C5H5BO4 (P21/c): calculated and measured properties

Volume. Calculations give 9.32 Å³/atom with r2SCAN+rVV10, 9.544 Å³/atom with rVV10, 9.878 Å³/atom with HSE06+D3(BJ), 9.482 Å³/atom with r2SCAN+D3(BJ) and 9.58 Å³/atom with r2SCAN+D3(BJ)-ATM. Experiment gives 10.04 Å³/atom (100 K, diffraction) and 9.85 Å³/atom (100 K, diffraction).